{"compound": "K3NO3", "space_group": "I4cm", "system": "Cl_O (6-fold site), 1 out of 12", "method": "DFT-r2SCAN", "cell parameter a [Å]": 7.256, "unit-cell edge length c [Å]": 10.68, "avg. dopant–NN distance (6 neighbors) [Å]": 2.950, "ΔV_atom/V_atom [%]": 5.803}
{"compound": "FeLa2LiO6", "space_group": "R-3", "system": "Pt_Li, 1 out of 4", "method": "DFT-r2SCAN", "remark": "not the ground state", "net spin magnetic moment per cell [μB]": 15, "maximum atom-resolved spin moment [μB]": 3.192}
{"compound": "Al3Hf2W", "space_group": "R-3m", "method": "DFT-PBEsol", "D(E) averaged from about 0.4 eV below to about 0.4 eV above E_F [states/eV per atom]": 0.628}
{"compound": "AgAlO2", "space_group": "P63/mmc", "system": "(10-10) surface, 5.0 Å film", "method": "DFT-PBEsol", "surface formation energy [J/m2]": 0.94}
{"compound": "Pd2Pt9Ti", "space_group": "P4/mmm", "system": "neutral V_Pt (site 1 of 4), 24-atom simulation cell", "method": "r2SCAN+SOC", "D(E) averaged from about 0.4 eV below to about 0.4 eV above E_F [states/eV per atom]": 1.012}
{"compound": "FeLaSi2", "space_group": "P2_1/m", "system": "neutral Fe_Si (3-fold site), pure-element reservoirs, 32-atom supercell", "method": "MACE-MPA-0 (machine-learned potential)", "E_f [eV]": 1.98}
{"compound": "NiPb3Y5", "space_group": "P6_3/mcm", "system": "neutral V_Pb, 36-atom simulation cell", "method": "DFT-r2SCAN", "average outward breathing displacement of the defect's nearest neighbours [Å]": -0.036, "maximum host-atom displacement Δr_max [Å]": 0.271}
{"compound": "(10-10) ScZn2 surface", "space_group": "P6_3/mmc", "system": "t_film = 9.0 Å", "method": "DFT-r2SCAN", "computed VBM–CBM gap [eV]": 0.00}
{"compound": "(010) Br4HgTi2 surface", "space_group": "C2/m", "system": "t_film = 5.2 Å", "method": "DFT-HSE06", "computed minimum direct band gap [eV]": 1.363}
{"compound": "C2Cr4Ge3La2Si", "space_group": "I4mm", "method": "MACE-MPA-0 (machine-learned potential)", "average volume per atom [Å3/atom]": 15.3}
{"compound": "AsS2Y3", "space_group": "Immm", "system": "neutral B_i, 30-atom simulation cell", "method": "DFT-PBEsol", "D(E) averaged from about 0.4 eV below to about 0.4 eV above E_F [states/eV per atom]": 0.352}
{"compound": "Sc4Ru3Pd", "space_group": "P4/mmm", "system": "neutral Ru vacancy (site 1 of 3), 32-atom cell, from the pure elements", "method": "DFT-r2SCAN", "E_f [eV]": 1.95}
{"compound": "1T-S2Ta", "system": "atomically thin sheet, number of layers: 5", "lab value": "S2Ta (P-3m1): work function 5.2 eV", "method": "r2SCAN+D3(BJ)", "work function Φ [eV]": 5.11}
{"compound": "ordered In0.5Ga0.5As", "space_group": "Cmmm", "method": "MACE-MPA-0 (machine-learned potential)", "ΔE_f [eV atom⁻¹]": -0.22}
{"compound": "NpSe3", "space_group": "P2_1/m", "system": "atomically thin sheet, number of layers: 2", "method": "HSE06+D3(BJ)", "remark": "doubtful", "electron affinity χ [eV]": 4.95}
{"compound": "(110) CoFe3MnNi surface", "space_group": "P4mm", "system": "t_film = 5.2 Å", "method": "DFT-r2SCAN", "remark": "doubtful: it includes the strain energy of another functional's geometry", "surface formation energy [J/m2]": 1.78}